First-principles data

Q: What does DFT-LDA give for ZrSe3 (P2_1/m, #11) (remark: doubtful: it includes the strain energy of another functional's geometry)?
A: The E_form is -1.09 eV atom⁻¹.

Task: estimate the r2SCAN meta-GGA result for NbWC (P3m1, #156).
Answer: E_form -0.36 eV atom⁻¹

Q: What does r2SCAN meta-GGA give for ZrIrAuAl (F-43m, #216)?
A: The E_form is -0.67 eV atom⁻¹.

Task: estimate the DFT (PBEsol) result for RbNbO3 (R3m, #160).
Answer: E_form -2.58 eV atom⁻¹

Task: estimate the AM05 result for Ti2VMoC4 (P2/m, #10) (remark: doubtful: it includes the strain energy of another functional's geometry).
Answer: E_form -0.59 eV atom⁻¹

Q: What does HSE06 hybrid DFT give for MoVSe4 (P-6m2, #187) (remark: doubtful: it includes the strain energy of another functional's geometry)?
A: The E_form is -0.81 eV atom⁻¹.

Task: estimate the SG4 result for BiGa3S2Te4 (R3m, #160) (remark: doubtful: it includes the strain energy of another functional's geometry).
Answer: E_form -0.20 eV atom⁻¹

Q: What does r²SCAN+rVV10 give for Ra2Zn4AsP3 (Amm2, #38)?
A: The E_form is -0.78 eV atom⁻¹.

Q: What does HSE06 hybrid DFT give for CoPt3Si8 (Pm-3m)?
A: The E_form is -0.48 eV atom⁻¹.

Task: estimate the r2SCAN meta-GGA result for Pt2Si (I4/mmm, #139).
Answer: E_form -0.77 eV atom⁻¹
When Pt2Si (I4/mmm) is measured, the formation enthalpy is -190 kJ/mol (298.15 K, calorimetry).

Q: What does r2SCAN meta-GGA give for Pd2CuAl (Cmmm, #65)?
A: The E_form is -0.60 eV atom⁻¹.

Task: estimate the PET-OMat-S (machine-learned potential) result for CoWP2 (P6_3/mmc, #194).
Answer: E_form -0.51 eV atom⁻¹

Task: estimate the SevenNet-0 (machine-learned potential) result for LaNiAgGa (R3m).
Answer: E_form -0.40 eV atom⁻¹

Task: estimate the HSE06 hybrid DFT result for Mg3SOSe (Cc, #9).
Answer: E_form -1.77 eV atom⁻¹

Task: estimate the DFT (PBEsol) result for Ca2La4Pb2ON (I4/mmm, #139).
Answer: E_form -1.25 eV atom⁻¹

Task: estimate the MS0 result for SrGeSSe (P4/mmm).
Answer: E_form -1.08 eV atom⁻¹

Task: estimate the PET-OMat-S (machine-learned potential) result for Pb2Ge3SeTe4 (Imm2).
Answer: E_form -0.21 eV atom⁻¹

Q: What does HSE06 hybrid DFT give for TaAl5 (P4/mmm)?
A: The E_form is -0.08 eV atom⁻¹.

Task: estimate the DFT (PBEsol) result for Zr6ScGa2C3 (C2/m, #12).
Answer: E_form -0.64 eV atom⁻¹

Task: estimate the r²SCAN-L result for Mo2B3 (Imm2).
Answer: E_form -0.35 eV atom⁻¹

Task: estimate the HSE06 hybrid DFT result for LiInSSe (I212121).
Answer: E_form -1.04 eV atom⁻¹

Task: estimate the DFT (PBEsol) result for TiWAlC (P-3m1, #164).
Answer: E_form -0.43 eV atom⁻¹

Task: estimate the HSE06 hybrid DFT result for GaAl2As3 (P3m1, #156) (remark: doubtful: it includes the strain energy of another functional's geometry).
Answer: E_form -0.58 eV atom⁻¹

Task: estimate the PBEsol+D3(BJ) result for CdPbPAs (I2_12_12_1, #24).
Answer: E_form 0.19 eV atom⁻¹